DFT results

We ran DFT (LDA) on CdCo2SiO6 in P-3m1 and found that its electronic density of states near the Fermi level (within about 0.2 eV) is 0.526 states/eV per atom.
When FeCrO₃ in R32 is calculated with DFT-PBE, the formation energy from the elements is -1.62 eV per atom.
When Mo₃TaS₅Te₃ in Pm ((001)-plane biaxial strain: -2.4%) is calculated with PBE+D3(BJ), the theoretical energy band gap is 0.00 eV.
When NbAs in I41md is calculated with DFT-r2SCAN, the G_Hill is 94.91 GPa, the Hill-averaged Young's modulus is 240.6 GPa, the elastic modulus C11 is 290.2 GPa, the elastic modulus C12 is 143.3 GPa, the elastic modulus C13 is 115.8 GPa and the elastic modulus C33 is 236.3 GPa.
When a 2D form of Bi₂Te₃ is calculated with GLLB-SC, the CBM effective mass is 0.11 mₑ.
We ran DFT-PBE on Mn₂ZnO₄ in Imma ((001)-plane biaxial strain: +0.5%) and found that its mean atomic volume is 10.9 Å³ per atom. Experimentally, unstrained Mn2ZnO4 (I41/amd) has a volume of 10.80 Å³/atom (diffraction).
When sphalerite (ZnS) is calculated with PBE0@PBE, the theoretical lowest direct band-gap energy E_dir is 4.150 eV. As measured, it has a band gap of 3.54 eV (zincblende, 300 K, direct).
We ran DFT-HSE06 on NbGaO₄ in Cmmm and found that its theoretical energy band gap is 3.05 eV.
We ran DFT (LDA) on α-BeCl₂ in Ibam ((100)-plane biaxial strain: +1%) and found that its CBM effective mass is 0.36 mₑ.
We ran DFT-PBE on AlCaLiF₆ in P3̄1c and found that its CBM effective mass is 0.59 mₑ.
We ran MEAM (force field) on bcc Nb and found that its bulk modulus is 173 GPa. When Nb (Im-3m) is measured, the bulk modulus is 163.78 GPa (298 K).
When VCrSi2 in P21 is calculated with RPBE, the mean atomic volume is 12.9 Å³ per atom.
When NbTaN₂ in P3m1 is calculated with PET-MAD-S 1.6 (machine-learned potential) (remark: without LO-TO splitting), the highest Γ-point phonon frequency is 700 cm^-1.
We ran DFT-r2SCAN on ZrSi3O8 in P3 (at 1.5 GPa) and found that its a is 5.135 Å, its lattice parameter c is 9.134 Å, its density is 2.417 g/cm³ and its average nearest-neighbor distance ⟨d_NN⟩ is 1.637 Å.
When Ga₃AlN₂Sb₂ in Cm (P = 3 GPa) is calculated with DFT-PBEsol, the longest Al–X distance (X = first-shell neighbor) is 1.922 Å and the relative volume change is -6.362 %.
When monoclinic FePO4 in P21/c is calculated with PBE+U, the magnetization M is 0.00 Bohr magnetons per atom.
We ran DFT-PBEsol on Al₂SbCl in R3̄m and found that its mean atomic volume is 23.2 Å³ per atom.
When Ni₂Ru₄Cr₆B in Fd3̄m is calculated with DFT-PBE, the formation energy from the elements is 0.24 eV per atom.
We ran DFT-PBEsol on zincblende HgSe in F4̄3m and found that its a is 6.133 Å, its density is 8.048 g/cm³, its average nearest-neighbor distance ⟨d_NN⟩ is 2.656 Å, its shortest Hg nearest-neighbour distance is 2.656 Å and its longest Hg–X distance (X = first-shell neighbor) is 2.656 Å. Experimentally, it has a = 6.08 Å (zincblende) and a density of 8.25 g/cm³ (sphalerite).
When Ti2Pt2GeSi in R3m (+2% biaxial strain in the (11-20) plane, other dimensions held) is calculated with DFT-PBEsol, the theoretical energy band gap is 0.77 eV.
When ZnKP in P6₃/mmc ((0001)-plane biaxial strain: +1%) is calculated with PET-OMat-S+D3(BJ) (machine-learned potential) (remark: without LO-TO splitting), the highest Γ-point phonon frequency is 309 cm^-1.
When Sc4AlN5 in R-3m is calculated with DFT-r2SCAN, the theoretical energy band gap is 0.56 eV.
When sellaite (MgF₂) (-3.6% biaxial strain parallel to (001), zero out-of-plane strain) is calculated with DFT-PBEsol (remark: without LO-TO splitting), the highest Γ-point phonon frequency is 563 cm^-1. Experiment gives unstrained MgF2 (rutile, P42/mnm) a highest zone-centre phonon of 511.2 cm⁻¹ (single crystal, 300 K, Raman spectroscopy).
When cubic BaZrO3 in Pm-3m (started as R3m) is calculated with DFT-PBEsol, the mean atomic volume is 14.7 Å³ per atom. Experiment gives it a volume of 14.73 Å³/atom (diffraction).